rVV10 run on GaSeBr (P21/m), on the lattice of GaSeCl finished: computed smallest direct gap = 1.670 eV
DFT-PBEsol run on K2Na2TiTe4 (C222), +2% biaxial strain in the (100) plane, other dimensions held finished: energy relative to the unstrained cell = 1.518 meV/atom, mean in-plane stress, positive in tension = 0.296 GPa
r²SCAN+rVV10 run on SnTiO3 (P21/m), +2.4% biaxial strain in the (010) plane finished: volume = 14.6 Å³ per atom
BEEF-vdW run on Sr2ScTaO6 (I4/m) finished: volume = 13.5 Å³ per atom
AM05 run on YAuIn (P-62m) finished: density of states within about 0.2 eV of the Fermi level = 0.353 states/eV per atom
DFT-PBEsol run on ordered Sn0.375Si0.625 (I-42m) finished: bulk modulus = 69 GPa
DFT-r2SCAN run on ScNb2B6 (P6/mmm) finished: density = 5.830 g/cm³, mean distance to the nearest neighbour = 2.011 Å, lattice constant a = 5.372 Å, lattice constant c = 3.369 Å, mean distance from the Sc site to its 12 nearest neighbours = 2.460 Å
DFT (LDA) run on paramontroseite VO2 finished: magnetic moment = 0.33 μB per atom
DFT-r2SCAN run on HfTi5N6 (P-6m2) finished: density of states within about 0.4 eV of the Fermi level = 0.357 states/eV per atom
DFT-HSE06 run on Ba2HFCl2 (P-4m2) finished: volume = 23.4 Å³ per atom
WC run on Lu2S3 (C2/c) finished: computed band gap = 1.55 eV; vs experiment: Lu2S3 (R-3c): band gap 3.2 eV
HLE17 run on CaCdSi2N4 (I-4) finished: hole mass (harmonic mean over directions) = 1.486 m_e
DFT-r2SCAN run on ThOsH6 (R-3m) finished: lattice constant a = 4.545 Å, lattice constant c = 11.63 Å, density = 10.25 g/cm³, mean distance to the nearest neighbour = 1.785 Å
MACE-MPA-0 (machine-learned potential) run on YHfAu2Ge2 (P-3m1) finished: shear modulus (Hill average) = 35.57 GPa, Young's modulus (Hill average) = 95.30 GPa, Poisson's ratio (Hill average) = 0.340, longitudinal speed of sound in a polycrystal = 3.632 km/s, transverse speed of sound in a polycrystal = 1.790 km/s, elastic Debye temperature = 220.0 K
DFT (LDA) run on SrAgSi3 (I4mm), (110) in-plane biaxial strain of +2.4% finished: density of states within about 0.2 eV of the Fermi level = 0.240 states/eV per atom
r²SCAN+D3(BJ) run on TiAu2 (I4/mmm), (100) in-plane biaxial strain of -1.2% finished: density of states within about 0.2 eV of the Fermi level = 0.459 states/eV per atom, mean Fermi velocity = 3.152 10⁵ m/s, spin polarisation near the Fermi level = 42.21 %, largest spin moment on one atom = 0.454 μB
optB88-vdW+U run on RuWO5 (I4mm) finished: computed band gap = 0.00 eV
DFT-r2SCAN run on Ga4PN2Sb (R3m) finished: volume = 17.5 Å³ per atom
PET-OMAD-S (machine-learned potential) run on InAsS (P21/m) finished: bulk modulus = 60 GPa
AK13 run on ordered Ba0.875Sr0.125O (P-6m2) finished: electron effective mass = 0.64 electron masses
r²SCAN+rVV10 run on CdAu2F8 (C2/m) finished: formation energy = -1.55 eV per atom
DFT (LDA) run on chalcopyrite CuBSe2 (I-42d) finished: volume = 16.2 Å³ per atom
TPSSh run on CdInSbSe (R3m) finished: computed band gap = 0.34 eV
PET-OMAD-S+D3(BJ) (machine-learned potential) run on InGa3Sb4Se4 (Cm) finished: formation energy = -0.24 eV per atom